{"formula": "FeNi", "sg": "P2/m, no. 10", "experimental value": "FeNi (P4/mmm): volume = 11.49 Å³/atom (diffraction)", "xc": "PBE", "volume [A^3/atom]": 11.3}
{"formula": "rock-salt tantalum carbide", "experimental value": "volume = 11.04 Å³/atom (diffraction)", "xc": "PBEsol", "volume [A^3/atom]": 11.0}
{"formula": "Ge2Hg3K2S8", "sg": "C2, no. 5", "case": "[100] axis strained uniaxially by -1.5%", "experimental value": "unstrained Ge2Hg3K2S8 (C2): volume = 25.76 Å³/atom (293 K, diffraction)", "xc": "PBEsol", "volume [A^3/atom]": 25.8}
{"formula": "Au4PbSiP2As2", "sg": "Amm2", "xc": "PBEsol", "volume [A^3/atom]": 20.3}
{"formula": "α-germanium nitride", "xc": "r²SCAN+D3(BJ)", "volume [A^3/atom]": 12.3}
{"formula": "In3Cu5O4", "sg": "Pm", "xc": "PBE", "volume [A^3/atom]": 16.8}
{"formula": "Ag5InO6P", "sg": "P312, no. 149", "xc": "PBEsol", "volume [A^3/atom]": 12.5}
{"formula": "CrSe4Ta", "sg": "Cmmm, no. 65", "xc": "SevenNet-l3i5 (machine-learned potential)", "volume [A^3/atom]": 23.0}
{"formula": "thiospinel nickel cobalt sulfide", "case": "[001] axis strained uniaxially by -3%", "xc": "PET-OMat-S (machine-learned potential)", "volume [A^3/atom]": 14.4}
{"formula": "SSeZr", "sg": "Cm, no. 8", "xc": "GFN1-xTB (tight binding)", "volume [A^3/atom]": 25.3}
{"formula": "zinc-blende GaSb", "sg": "F-43m", "case": "+2.4% biaxial strain in the (110) plane", "xc": "revPBE", "volume [A^3/atom]": 31.8}
{"formula": "GaAl2As3", "sg": "I-4m2", "case": "-1% uniaxial strain along [001]", "xc": "PBEsol", "volume [A^3/atom]": 22.8}
{"formula": "InN3ScY", "sg": "Imm2, no. 44", "xc": "PBEsol", "volume [A^3/atom]": 12.7}
{"formula": "RuCoNiAl3", "sg": "P3m1", "xc": "PBE", "volume [A^3/atom]": 12.4}
{"formula": "InTe", "sg": "Fm-3m", "case": "-2% uniaxial strain along [001]", "experimental value": "unstrained InTe (Fm-3m): volume = 29.22 Å³/atom (diffraction)", "xc": "PBE+D3(BJ)", "volume [A^3/atom]": 29.5}
{"formula": "BaBiLi", "sg": "P-62m, no. 189", "case": "[0001] axis strained uniaxially by +1%", "xc": "PBE+D3(BJ)", "volume [A^3/atom]": 32.6}